Ta2VC3 (001) [Immm], slab thickness = 18.5 Å / r2SCAN meta-GGA / WF: 4.00 eV
Ta2PdS6, two-dimensional crystal / DFT (PBEsol) / WF: 5.52 eV
Ni2SiGe [Pmc21], (010) surface, 17.3 Å film / DFT (PBE) / WF: 4.32 eV
VSb2 (vanadium diantimonide) [I4/mcm], (101)-oriented surface, slab thickness = 8.4 Å / DFT (PBEsol) / WF: 4.20 eV
C11b Ti2Pd (110), slab thickness = 6.6 Å / DFT-LDA / WF: 3.88 eV
Ge2Sb2Te5 [Cm], (010) surface, 9.2 Å film / DFT (PBEsol) / WF: 4.64 eV [expt.: Ge2Sb2Te5 (metastable rock salt, Fm-3m): work function 5.1 eV (film, (111) face, laser photoemission)]
ordered Sn0.5Ge0.5Sb (11-20) [R3m], slab thickness = 9.7 Å / DFT-LDA / WF: 4.58 eV
B2 ScCd [Pm-3m], (110) surface, 9.9 Å film / DFT (PBEsol) / WF: 3.93 eV
rutile MoO2 [P42/mnm], (100) surface, 9.3 Å film / DFT (PBE) / WF: 4.66 eV [expt.: MoO2 (monoclinic distorted rutile, P21/c): work function 5.15 eV (VLEED)]
NbSnS4 [P2/m], two-dimensional crystal, 3 ML / optB88-vdW / WF: 6.19 eV
Ti3Sn2Sb2 [C2/m], (110) surface, 8.0 Å film / DFT (PBE) / WF: 3.83 eV
TaSi2 (tantalum disilicide), film, in (001) orientation,, approximately 8 Å thick / r2SCAN+D3(BJ) / WF: 4.15 eV
WVS3Te [Pmn2_1], two-dimensional crystal, number of layers: 1 / PBE+D3(BJ) (remark: doubtful) / WF: 5.72 eV
rutile vanadium dioxide (001), slab thickness = 4.3 Å / DFT (PBE) / WF: 4.93 eV [expt.: VO2 (P21/c): work function 4.81 eV]
HfTiN2 [P4/mmm], (110) surface, 4.4 Å film / DFT (PBEsol) / WF: 2.69 eV
PdNiGeSi (010) [Pmc2_1], slab thickness = 17.7 Å / DFT-LDA / WF: 4.63 eV